{"formula": "CsCl-type BaTe", "xc": "MS-PBEl", "volume per atom [Å³/atom]": 38.8, "experiment": "BaTe (Fm-3m): volume = 42.62 Å³/atom (diffraction)"}
{"formula": "CuPb₂", "sg": "Fm3̄m", "xc": "r2SCAN+SOC", "volume per atom [Å³/atom]": 25.1}
{"formula": "V2MoNi", "sg": "P4/mmm", "xc": "HSE12", "remark": "doubtful: the cells may be in different spin or electronic states, so their differences needn't come from the stated change", "volume per atom [Å³/atom]": 12.9}
{"formula": "Ni₂SeTe₂", "sg": "P1̄", "xc": "PBEsol", "volume per atom [Å³/atom]": 19.6}